1. CuPt-ordered In0.5Al0.5P in R3m, no. 160, P = 1.5 GPa: evGW0@r2SCAN computed bandgap 2.11 eV [measured: In0.5Al0.5P (zincblende random alloy, F-43m): smallest direct gap 2.6 eV (film, low-temperature optical absorption)]
2. NiP2Si in P-4m2, no. 115: HSE06 computed bandgap 0.00 eV
3. Hf2TiInC in P4/mmm: SG4 computed bandgap 0.00 eV
4. zinc-blende GaAs in F-43m, +1.5% shear strain between [110] and [001]: HSE06 computed bandgap 1.33 eV [measured: unstrained GaAs (sphalerite, F-43m): band gap 1.42 eV (298 K)]
5. Na4SrAs2 in R-3m: M11 computed bandgap 4.94 eV
6. S3Se2TeZn6 in P31m, no. 157: r²SCAN computed bandgap 1.69 eV
7. GaNi2Pd in P4/mmm, no. 123: LDA computed bandgap 0.00 eV
8. ordered Mg0.25Zn0.75S in P-4m2, no. 115, keeping the CdZn3S4 lattice: N12-SX computed bandgap 3.63 eV [measured: Mg0.25Zn0.75S (alloy, P63mc): band gap 3.95 eV (film, 300 K, optical transmission)]
9. In5P2As3 in I-4m2, on the lattice of In5P2Sb3: AM05 computed bandgap 0.00 eV [measured: In5P2As3 (alloy, F-43m): band gap 0.79 eV (film, 77 K, photoluminescence)]
10. AuNi5Sn6 in R-3, no. 148: LDA computed bandgap 0.00 eV
11. delafossite CuInO2: r2SCANh computed bandgap 1.42 eV
12. Fe3Ge in Pm-3m, -0.8% biaxial strain in the (001) plane: mBEEF computed bandgap 0.00 eV